Hg5Cd5Te2S8 (space group P-4) was studied in hybrid DFT (HSE06), where its computed least direct gap equals 0.94 eV.
Within DFT (PBEsol), Na2TiAs2 (space group Ibam) is found to have a net magnetic moment of 0.00 μB per atom.
Ag2ScAlSi4O12 (space group C2) was studied in hybrid DFT (HSE06), where its computed band gap equals 4.70 eV.
Within DFT (r2SCAN), PaCN (space group C2/m) is found to have a net magnetic moment of 0.00 μB per atom.
La5Th3Ge6(21-31) (space group R3) was studied in DFT (r2SCAN), where its surface energy equals 1.08 J/m².
Within DFT (r2SCAN), RuB (space group I4_1md) is found to have a bulk modulus of 319 GPa. In the lab, RuB (P-6m2) shows a bulk modulus of 261 GPa (powder).
Within r2SCAN+rVV10, the (100) surface of Y2C2Sb (space group C2/m) is found to have a surface energy of 0.81 J/m².
NaWS4 (space group P1) was studied in r2SCAN+rVV10, where its bulk modulus equals 32 GPa.
6H-SrMnO3 (space group P6_3/mmc) was studied in hybrid DFT (HSE06), where its net magnetic moment equals 0.00 μB per atom.
ordered Sn0.5Ge0.5Se (space group Pm) was studied in hybrid DFT (HSE06), where its computed band gap equals 0.63 eV.
Within r2SCAN+rVV10, CsMgI3(21-31) (space group P6_3/mmc) is found to have a surface energy of 0.22 J/m².
BaB2O4 (space group R3c) was studied in r2SCAN+rVV10, where its volume equals 13.5 Å³ per atom. Experiment gives BaB2O4 (R3c) a volume of 13.72 Å³/atom (298 K, diffraction).